First-principles data

| formula | space group | theory | magnetic moment [μB per atom] | experiment |
|---|---|---|---|---|
| rhombohedral GdCuO2 | #166 | r²SCAN | 0.00 | - |
| Y4ZnGa3 | Pmm2 | r²SCAN | 0.11 | - |
| orthorhombic Zr11Rh4In9 | #65 | r²SCAN | 0.04 | - |
| Ag7PdF12 | R-3 | r²SCAN | 0.05 | - |
| monoclinic NaCu2HgCl6 | #15 | r2SCAN+U+rVV10 | 0.10 | - |
| ZnAlCrO4 | Imma | r2SCAN+U | 0.00 | - |
| monoclinic Ba2SrNbO6 | #12 | r²SCAN | 0.10 | - |
| orthorhombic Ag3PtCl8 | #21 | r2SCAN+rVV10 | 0.02 | - |
| orthorhombic CsPu2Cl7 | #65 | r2SCAN+rVV10 | 0.00 | - |
| Mo6Fe7 mu phase | - | r²SCAN | 0.00 | - |
| rhombohedral Y2MnCo | #160 | r2SCAN+rVV10 | 0.00 | - |
| rhombohedral MnTi2(PO4)3 | #167 | r2SCAN+U | 0.22 | - |
| monoclinic Fe4Sb3 | #12 | r²SCAN | 1.47 | - |
| monoclinic Ca2HfMoO6 | #14 | r2SCAN+U | 0.00 | - |
| ZnNiSi2O6 | C2/c | r2SCAN+U | 0.00 | - |
| monoclinic NaWF6 | #12 | r2SCAN+U | 0.12 | - |
| rhombohedral AgCuF6 | #148 | r²SCAN | 0.00 | - |
| La8RhIr4 | R-3m | r²SCAN | 0.04 | - |
| USbTe | P4/nmm | r2SCAN+rVV10 | 0.91 | saturation moment per atom 0.64 μB (5 K, spontaneous moment from easy-axis magnetisation) |
| NiInAtO6 | P42nm | r2SCAN+U | 0.00 | - |
| tetragonal GdRuIrGe2 | #119 | r²SCAN | 0.00 | - |
| monoclinic Rb3LaCe2S6 | #12 | r2SCAN+rVV10 | 0.17 | - |
| triclinic KMnBr5 | #2 | r2SCAN+U+rVV10 | 0.57 | - |
| rhombohedral VF3·3H2O | #160 | r2SCAN+U+rVV10 | 0.00 | - |
| cubic NbFeCoZn | #216 | r²SCAN | 0.00 | - |
| monoclinic Rb2MoSe2S | #12 | r2SCAN+rVV10 | 0.00 | - |
| NaMn3(HPO4)2(PO4) | C2/c | r2SCAN+U | 0.00 | - |
| orthorhombic In3Ti2Cl9 | #36 | r2SCAN+U+rVV10 | 0.00 | - |
| orthorhombic MnFeGa | #62 | r²SCAN | 1.91 | - |
| monoclinic Fe2AsS3 | #6 | r²SCAN | 0.00 | - |
| monoclinic Na2AgPuBr8 | #10 | r2SCAN+rVV10 | 0.00 | - |
| orthorhombic MnRuIr4 | #47 | r²SCAN | 0.00 | - |